First-principles data

According to PBEsol+D3(BJ), InGaZnO4 (R3m) has a volume of 11 Å³ per atom.

According to MACE-MPA-0 (machine-learned potential), Y2CoO4 (I4/mmm, tetragonal) (at p = 4 GPa) has a volume of 13 Å³ per atom.

At the DFT-PBEsol level, ilmenite-type MgSnO3 (at p = 5 GPa) shows a volume of 11 Å³ per atom.

In the lab, SiO2 (P41212) shows a volume of 14.40 Å³/atom (338 K, diffraction). At the Vashishta (force field) level, α-cristobalite SiO2 shows a volume of 14 Å³ per atom.

At the DFT-PBEsol level, Zn2HfSnO6 (P2_1/c, monoclinic) (under biaxial strain of +3% in the (010) plane) shows a volume of 12 Å³ per atom.

At the RPBE level, PbSi5Ge6 (P3m1) (-2% uniaxial strain along [0001]) shows a volume of 24 Å³ per atom.

Measurements on ZnS (F-43m) find a volume of 19.09 Å³/atom (diffraction). According to DFT-PBEsol, zinc-blende ZnS has a volume of 19 Å³ per atom.

At the DFT (LDA) level, Au3Ag2Sn (C2/m, monoclinic) (under biaxial strain of +1.2% in the (001) plane) shows a volume of 18 Å³ per atom.

Measurements on In2Si2O7 (C2/m) at ambient pressure find a volume of 11.89 Å³/atom (300 K, diffraction). According to DFT (r2SCAN), In2Si2O7 (Fd-3m, cubic) (at p = 6 GPa) has a volume of 9 Å³ per atom.

At the DFT-PBE level, MgGeP2 (Pna2_1, orthorhombic) shows a volume of 23 Å³ per atom.

At the DFT-PBEsol level, RbGaH4 (I-4m2) shows a volume of 16 Å³ per atom.

In the lab, unstrained Ge (Fd-3m) shows a volume of 22.64 Å³/atom (298 K, diffraction). According to DFT-PBE, R8 Ge (under biaxial strain of +2% in the (0001) plane) has a volume of 22 Å³ per atom.

Measurements on SiSe2 (Ibam) find a volume of 28.28 Å³/atom (diffraction). At the DFT-PBEsol level, SiSe2 (P3121) shows a volume of 25 Å³ per atom.

According to DFT-PBEsol, Ge4TiSnO8 (P2/m, monoclinic) has a volume of 14 Å³ per atom.

According to GFN1-xTB (tight binding), SnGe2 (P-6m2, hexagonal) has a volume of 27 Å³ per atom.

According to DFT-PBE, Tl4GaAlSb6 (Pm, monoclinic) has a volume of 36 Å³ per atom.